formula & symmetry & system & method & result & measured \\
\hline
ZnFr2F5 & P4/mmm, no. 123 & +1% strain applied along the [110] axis & r2SCAN+SOC & volume per atom 23 Å^3/atom & - \\
Ta2ZrC3 & Immm, no. 71 & - & GGA-PBEsol & frequency of the lowest Γ-point optical mode (negative values denote imaginary frequencies) 129.1 cm⁻¹ & - \\
3R-WS2 & R3m, no. 160 & 1.5 GPa & r2SCAN+D3(BJ) & volume per atom 17 Å^3/atom & WS2 (R3m) at ambient pressure: volume 17.74 Å³/atom (diffraction) \\
Ru3Nb2Sc & P4/mmm, no. 123 & - & GGA-PBEsol & incompressibility 214 GPa & - \\